DFT results

LiMgBN2 in No. 119 | BLYP | mean atomic volume: 13.0 Å³ per atom
AgAlO2 in P63/mmc, +0.75% biaxial strain in the (11-20) plane | GAM | mean atomic volume: 11.8 Å³ per atom [measured: unstrained AgAlO2 (P63/mmc): volume 11.09 Å³/atom (diffraction)]
K2Na2SeTe in No. 99 | PBEsol | mean atomic volume: 31.2 Å³ per atom
Zn2Cd2STe3 in No. 5 | PBEsol | mean atomic volume: 28.3 Å³ per atom
YLuBiO2 in I4mm | optPBE-vdW | mean atomic volume: 20.0 Å³ per atom
KNaS in No. 62 | r2SCAN+SOC | mean atomic volume: 34.3 Å³ per atom
AlBP2 in No. 115, at 8 GPa | PBEsol | mean atomic volume: 14.7 Å³ per atom
NaCd2InSe3S in No. 8 | PET-MAD-S 1.6 (machine-learned potential) | mean atomic volume: 28.6 Å³ per atom